Calculated properties

According to rVV10, ReNb2ZrS8 (No. 156) (+1.6% (0001) biaxial strain) (remark: without LO-TO splitting) has a highest-frequency Γ mode without LO–TO splitting of 381 cm-1.
At the MACE-MPA-0 (machine-learned potential) level, LaPdGe$_2$Si (No. 107) (remark: without LO-TO splitting) shows a highest-frequency Γ mode without LO–TO splitting of 302 cm-1.
According to DFT (r2SCAN), Mn$_2$FeIn (No. 216) (remark: not the ground state; without LO-TO splitting) has a highest-frequency Γ mode without LO–TO splitting of 212 cm-1.
At the hybrid DFT (HSE06) level, Zn$_2$C (No. 164) (remark: without LO-TO splitting) shows a highest-frequency Γ mode without LO–TO splitting of 451 cm-1.
At the hybrid DFT (HSE06) level, α′-Ag$_3$In (No. 221) (applied [110]–[001] shear of +1.8%) (remark: without LO-TO splitting) shows a highest-frequency Γ mode without LO–TO splitting of 146 cm-1.
According to PET-MAD-S 1.6 (machine-learned potential), ordered Si$_{0.5}$Ge$_{0.5}$ (No. 186) (-0.5% (10$\bar{1}$0) biaxial strain) (remark: without LO-TO splitting) has a highest-frequency Γ mode without LO–TO splitting of 416 cm-1. When Si0.5Ge0.5 (diamond-type random alloy, Fd-3m) is measured, the highest zone-centre phonon is 490 cm⁻¹ (film, 300 K, Raman scattering).
According to hybrid DFT (HSE06), cubic perovskite BaMoO$_3$ (+1.2% (001) biaxial strain) (remark: without LO-TO splitting) has a highest-frequency Γ mode without LO–TO splitting of 578 cm-1.
According to DFT (r2SCAN), zinc monoxide (remark: without LO-TO splitting) has a highest-frequency Γ mode without LO–TO splitting of 544 cm-1. As measured, it has a highest zone-centre phonon of 551.7 cm⁻¹ (single crystal, 10 K, inelastic neutron scattering).